Calculated properties

* Fe3VO6 (R3): r²SCAN maximum local magnetic moment 3.71 μ_B, volume magnetization μ0M 0.35 T, energy of the lowest non-ferromagnetic order relative to the ferromagnetic state -116 meV per magnetic atom
* Ba2CeMoO6 (I4/m): r2SCAN+U maximum local magnetic moment 1.06 μ_B, volume magnetization μ0M 0.00 T, energy of the lowest non-ferromagnetic order relative to the ferromagnetic state -24 meV per magnetic atom
* AgCuV2Se4 (I-4): r2SCAN+rVV10 maximum local magnetic moment 1.87 μ_B, volume magnetization μ0M 0.25 T, energy of the lowest non-ferromagnetic order relative to the ferromagnetic state 36 meV per magnetic atom
* KCoO2 (P21): r2SCAN+U maximum local magnetic moment 2.70 μ_B, volume magnetization μ0M 0.00 T, energy of the lowest non-ferromagnetic order relative to the ferromagnetic state -181.5 meV per magnetic atom
* Eu2Ir9B6 (P6/mmm): r²SCAN maximum local magnetic moment 6.58 μ_B, volume magnetization μ0M 0.64 T, absolute value of the spin polarization at EF 71 %, energy of the lowest non-ferromagnetic order relative to the ferromagnetic state 1 meV per magnetic atom
* Tl4MnS3 (P3m1): r²SCAN maximum local magnetic moment 4.04 μ_B, volume magnetization μ0M 0.00 T, energy of the lowest non-ferromagnetic order relative to the ferromagnetic state -72 meV per magnetic atom
* CoAl2CrO6 (R3): GGA-PBE maximum local magnetic moment 2.26 μ_B, volume magnetization μ0M 0.00 T, energy of the lowest non-ferromagnetic order relative to the ferromagnetic state -10 meV per magnetic atom
* MnInOF3 (Amm2): r2SCAN+U maximum local magnetic moment 4.14 μ_B, volume magnetization μ0M 0.00 T, energy of the lowest non-ferromagnetic order relative to the ferromagnetic state -2 meV per magnetic atom
* ZnFeO3 (R3): r2SCAN+U maximum local magnetic moment 3.78 μ_B, volume magnetization μ0M 0.95 T, energy of the lowest non-ferromagnetic order relative to the ferromagnetic state 9 meV per magnetic atom
* Cs2PtIrO4 (Amm2): r²SCAN maximum local magnetic moment 1.11 μ_B, volume magnetization μ0M 0.00 T, energy of the lowest non-ferromagnetic order relative to the ferromagnetic state -44 meV per magnetic atom
* Fe4Ga3AlO12 (Pm): r2SCAN+U maximum local magnetic moment 3.92 μ_B, volume magnetization μ0M 0.00 T, energy of the lowest non-ferromagnetic order relative to the ferromagnetic state -238.9 meV per magnetic atom
* FePd5Si (P4/mmm): r²SCAN (remark: the magnetic order is undecided) maximum local magnetic moment 3.63 μ_B, volume magnetization μ0M 0.48 T, absolute value of the spin polarization at EF 1 %, energy of the lowest non-ferromagnetic order relative to the ferromagnetic state 3 meV per magnetic atom
* VSiO3 (R-3): r²SCAN maximum local magnetic moment 2.02 μ_B, volume magnetization μ0M 0.00 T, energy of the lowest non-ferromagnetic order relative to the ferromagnetic state -450 meV per magnetic atom
* KMnFeAs2 (I-4m2): r²SCAN maximum local magnetic moment 3.58 μ_B, volume magnetization μ0M 0.00 T, energy of the lowest non-ferromagnetic order relative to the ferromagnetic state -374 meV per magnetic atom
* Li3UO4 (I4/mmm): r2SCAN+U maximum local magnetic moment 0.84 μ_B, volume magnetization μ0M 0.00 T, energy of the lowest non-ferromagnetic order relative to the ferromagnetic state -4 meV per magnetic atom
* Sr2CoMnO6 (I4/mmm): r2SCAN+U maximum local magnetic moment 2.75 μ_B, volume magnetization μ0M 0.71 T, absolute value of the spin polarization at EF 36 %, energy of the lowest non-ferromagnetic order relative to the ferromagnetic state 32 meV per magnetic atom
* Gd11CuSiS15 (P1): r²SCAN (remark: the magnetic order is undecided) maximum local magnetic moment 7.00 μ_B, volume magnetization μ0M 0.14 T, energy of the lowest non-ferromagnetic order relative to the ferromagnetic state -4 meV per magnetic atom
* Eu2Si4N7 (F-43m): GGA-PBE maximum local magnetic moment 6.72 μ_B, volume magnetization μ0M 0.95 T, absolute value of the spin polarization at EF 100 %, energy of the lowest non-ferromagnetic order relative to the ferromagnetic state 15 meV per magnetic atom
* Ba3CoFeO7 (I4mm): r²SCAN (remark: the magnetic order is undecided) maximum local magnetic moment 3.35 μ_B, volume magnetization μ0M 0.49 T, absolute value of the spin polarization at EF 83 %, energy of the lowest non-ferromagnetic order relative to the ferromagnetic state 0.0 meV per magnetic atom
* Cu2MnAl Heusler alloy (Fm-3m): GGA-PBE maximum local magnetic moment 3.37 μ_B, volume magnetization μ0M 0.78 T, absolute value of the spin polarization at EF 0.0 %, energy of the lowest non-ferromagnetic order relative to the ferromagnetic state 110 meV per magnetic atom; vs observed: ordered moment 3.7 μB (for Mn, 77 K, neutron diffraction), saturation magnetisation 0.912 T (0 K)
* ScMnC2 (P63/mmc): r²SCAN maximum local magnetic moment 2.51 μ_B, volume magnetization μ0M 0.00 T, absolute value of the spin polarization at EF 0.0 %, energy of the lowest non-ferromagnetic order relative to the ferromagnetic state -9 meV per magnetic atom
* FeRu3 (P63/mmc): r²SCAN maximum local magnetic moment 2.59 μ_B, volume magnetization μ0M 0.22 T, absolute value of the spin polarization at EF 16 %, energy of the lowest non-ferromagnetic order relative to the ferromagnetic state 6 meV per magnetic atom
* FeGeO3 (P-1): r²SCAN maximum local magnetic moment 3.41 μ_B, volume magnetization μ0M 0.00 T, energy of the lowest non-ferromagnetic order relative to the ferromagnetic state -2 meV per magnetic atom
* Mn2O3 (Pmmn): r2SCAN+U maximum local magnetic moment 3.35 μ_B, volume magnetization μ0M 0.00 T, energy of the lowest non-ferromagnetic order relative to the ferromagnetic state -19 meV per magnetic atom; vs observed: Mn2O3 (Pbca): ordered moment 4.2 μB (for Mn, 2 K, neutron powder diffraction)